DFT results

Formula; Symmetry; System; Functional; Remark; Calculated VBM–CBM gap [eV]; lab value
hexagonal La2O3; P-3m1; +1% uniaxial strain along [11-20]; HSE06@PBE; -; 5.67; unstrained La2O3 (P-3m1): band gap = 6.0 eV
γ-Si3N4; Fd-3m; -; TPSS; -; 3.42; band gap = 4.8 eV (c (cubic))
ScLaBiFeO₆; R3; (0001) plane strained biaxially by +2.4%; mBJ; -; 2.30; -
O2-LiCoO2; P63mc; -2.25% biaxial strain in the (0001) plane, other dimensions held; HSE; -; 4.26; -
InTe; -; free-standing 2D crystal; GGA-PBEsol; -; 1.60; -
Ta3NbAs3P; C2; -; SCAN; doubtful: the gap is so narrow that the bands may be crossed or inverted; 0.03; -
ordered Ge₁.₅Si₁.₅N₄; Cc; (100) plane strained biaxially by -1.5%; HSE06@PBE; -; 5.01; -
ordered Rb₀.₆Na₀.₄Br; I4/mmm; (001) plane strained biaxially by +4.5%; HSE; -; 4.82; -
tetragonal PbTiO3; P4mm; -; B3LYP; -; 3.24; -
CaCdZnSb₂; P3m1; (0001) plane strained biaxially by -2%; GGA-PBE; doubtful: the gap is so narrow that the bands may be crossed or inverted; 0.11; -
Mn₆ZnSnC₂; P4/mmm; uniaxial strain ε = +3.6% along [100]; GGA-PBEsol; -; 0.00; -
C40 CrSi2; P6222; at 3 GPa; GW (G0W0 from PBE); -; 0.51; CrSi2 (P6222) at ambient pressure: band gap = 0.35 eV
Sn3Se4Te2; P-3m1; +2% biaxial strain in the (0001) plane; DFT-LDA; -; 0.00; -
Sr₂ZrGeO₆; Pmm2; -; PBE+D3(BJ); doubtful; 2.00; -
Al2AsSb; R3m; +2% biaxial strain in the (11-20) plane; DFT-LDA; doubtful: the gap is so narrow that the bands may be crossed or inverted; 0.02; -
HgSe; F4̄3m; cell parameters taken from HgS; GGA-PBEsol; -; 0.00; unstrained HgSe (F-43m): band gap = 0.0 eV (zero-gap material)
wurtzite BP; P63mc; -; GW (G0W0 from PBE); -; 1.66; BP (F-43m): band gap = 2.0 eV (298 K)
YAlN₂; R3̄m; -; GGA-PBEsol; -; 0.60; -
LiGaS₂; Pmmm; cell parameters taken from LiAlS₂; GGA-PBEsol; -; 0.00; unstrained LiGaS2 (Pna21): band gap = 3.93 eV (300 K, optical absorption)
ordered Al₀.₅Ga₁.₅O₃; R3; -; GGA-PBE; -; 3.04; Al0.5Ga1.5O3 (alloy, monoclinic beta, C2/m): band gap = 5.15 eV (film, XPS energy loss onset)
CrOsO₆; P4/mbm; -; DFT-LDA; -; 0.00; -
HfGeTa₂O₈; Pmm2; -; r²SCANh; -; 1.80; -
Na₂SrCdSb₂; Pmc2₁; -; GGA-PBEsol; -; 0.20; -
In2GaB3N6; Cm; -; AM05; -; 1.42; -